{"compound": "YWF6", "space_group": "Fm-3m", "method": "r2SCAN+SOC", "electronic DOS in a window of about ±0.2 eV centered on the Fermi energy [states/eV per atom]": 1.117}
{"compound": "V2W", "space_group": "I4/mmm", "system": "at the lattice parameters of Nb2W", "method": "HSE", "computed electronic band gap [eV]": 0.0}
{"compound": "Na2ScO6Cl", "space_group": "R-3", "method": "SOGGA", "remark": "without LO-TO splitting", "highest optical phonon frequency at Γ [1/cm]": 766}
{"compound": "Rb2PdAgF6", "space_group": "Fm-3m", "method": "r²SCAN", "mean atomic volume [Å^3/atom]": 16}
{"compound": "CsNbBr6", "space_group": "R-3m", "method": "GGA-PBEsol", "m_e* [m_0]": 0.71}
{"compound": "SrCO3", "space_group": "R3m", "system": "[1-100] axis strained uniaxially by +1%", "method": "HSE12s", "mean atomic volume [Å^3/atom]": 13, "measured": "unstrained SrCO3 (Pnma): volume = 12.84 Å³/atom (diffraction)"}
{"compound": "LiNiO2", "space_group": "P21/c", "method": "PBEsol+DMFT", "long-time d-shell moment in the paramagnet (maximum over sites) [μB]": 0.991, "max. instantaneous d moment [μB]": 1.348}
{"compound": "Sc3ZnGa3Ge2", "space_group": "P-62m", "method": "MACE-MPA-0 (machine-learned potential)", "formation enthalpy [eV/atom]": -0.5}
{"compound": "Ba2AuP", "space_group": "Fm-3m", "system": "-0.75% equibiaxial strain in (111)", "method": "HSE", "computed smallest valence-to-conduction band gap at the same k-point [eV]": 1.304}
{"compound": "InAlPAs", "space_group": "Pmm2", "system": "[001] axis strained uniaxially by -0.75%", "method": "GW (G0W0 from HSE06)", "computed smallest valence-to-conduction band gap at the same k-point [eV]": 1.910}
{"compound": "ordered HgAs1.5P0.5", "space_group": "Pc", "method": "r²SCAN", "mean atomic volume [Å^3/atom]": 26}
{"compound": "CdGa2Se4", "space_group": "P-42m", "method": "TM", "computed electronic band gap [eV]": 1.3, "measured": "CdGa2Se4 (I-4): band gap = 2.43 eV"}
{"compound": "Sc2Si", "space_group": "I4/mcm", "method": "WC", "electronic DOS in a window of about ±0.2 eV centered on the Fermi energy [states/eV per atom]": 1.553}
{"compound": "HfRh2Ga", "space_group": "I4/mmm", "method": "PET-OMat-S (machine-learned potential)", "formation enthalpy [eV/atom]": -0.9}
{"compound": "Na3MnH6", "space_group": "R-3", "system": "-1.2% equibiaxial strain in (11-20)", "method": "PBEsol+SOC", "magnetization M [μB/atom]": 0.2}
{"compound": "ordered AlP0.5As0.5", "space_group": "Pmc21", "system": "at the lattice parameters of Al2PSb", "method": "CAM-B3LYP", "computed electronic band gap [eV]": 4.9}